Simulation summary

Task: estimate the r2SCAN result for MgPb3Sn2Se6 (P3m1).
Answer: formation enthalpy -0.69 eV per atom

Q: What does PBEsol give for As<sub>2</sub>Cs<sub>2</sub>HgK<sub>2</sub> (R-3m, no. 166)?
A: The computed largest energy gap near the Fermi level is 0.658 eV and the computed energy gap between occupied and unoccupied states is 0.658 eV.

Task: estimate the MS-B86bl result for the (100) surface of FeNb<sub>5</sub> (Cmmm, no. 65) (9.1 Å film).
Answer: near-Fermi-level density of states (DOS, window half-width ≈ 0.2 eV) 1.042 states/eV per atom, degree of spin polarisation around E<sub>F</sub> 1.11 % and maximum local spin moment 1.560 μB

Q: What does r2SCAN+rVV10 give for As substituting for S (site 2 of 3) in a sheet of WMoS3Se (16.7% As)?
A: The computed largest energy gap near the Fermi level is 1.557 eV and the computed energy gap between occupied and unoccupied states is 0.000 eV.

Task: estimate the r2SCAN result for the (100) surface of As<sub>2</sub>Pd<sub>7</sub>Sc (I4/mmm, no. 139) (6.0 Å film).
Answer: average distance from each atom to its closest neighbor 2.533 Å, slab thickness d between the centres of the outermost atoms 4.151 Å and shortest interatomic distance 2.438 Å

Q: What does PET-OMAD-S (machine-learned potential) give for BeS<sub>2</sub>Zn (Pna2<sub>1</sub>, no. 33)?
A: The formation enthalpy is -0.96 eV per atom.

Task: estimate the r2SCAN result for the (111) surface of VCr (Fd-3m) (16.6 Å film).
Answer: near-Fermi-level density of states (DOS, window half-width ≈ 0.2 eV) 0.880 states/eV per atom

Task: estimate the SG4 result for β-quartz O<sub>2</sub>Si.
Answer: atomic volume 13.8 A^3/atom
Experimentally, it has a volume of 13.23 Å³/atom (diffraction).

Task: estimate the WC result for the neutral point defect Sc<sub>i</sub> in PSb<sub>2</sub>Sc<sub>6</sub> (P-62m, no. 189) (27-atom cell).
Answer: near-Fermi-level density of states (DOS, window half-width ≈ 0.4 eV) 0.990 states/eV per atom

Q: What does TM give for the point defect Cd<sub>Pd</sub> (9-fold site) in Pd<sub>3</sub>Te<sub>2</sub> (Cmcm, no. 63) (8.33% Cd)?
A: The near-Fermi-level density of states (DOS, window half-width ≈ 0.4 eV) is 0.498 states/eV per atom.

Task: estimate the rVV10 result for TaNb2WTe8 (Imm2).
Answer: formation enthalpy -0.23 eV per atom

Task: estimate the MACE-MPA-0 (machine-learned potential) result for the point defect Pd<sub>Pt</sub> (site 1 of 7) in Al<sub>5</sub>Pt<sub>11</sub> (P2/m, no. 10) (1 in 22).
Answer: substitution energy 0.09 eV

Q: What does TPSS give for a sheet of Hf2TiS4Se2?
A: The CBM depth below vacuum is 5.45 eV.

Task: estimate the MS-B86bl result for Ga2Al3N5 (Imm2) (remark: doubtful).
Answer: reciprocal of the direction-averaged inverse hole effective mass 0.871 m_e

Task: estimate the r2SCAN result for the point defect Cl<sub>Te</sub> (next to 4 Hg) in ordered Hg<sub>0.5</sub>Zn<sub>0.5</sub>Te (P3m1, no. 156) (1 in 16).
Answer: substitution energy 0.15 eV

Q: What does PBEsol+DMFT give for the (11-20) surface of YFeGe2 (R-3m) (8.0 Å film) (remark: not the ground state)?
A: The maximum long-time d-shell magnetic moment in the paramagnetic phase is 1.943 μB, the largest instantaneous d-shell magnetic moment is 2.365 μB and the quasiparticle mass enhancement 1/Z is 3.261.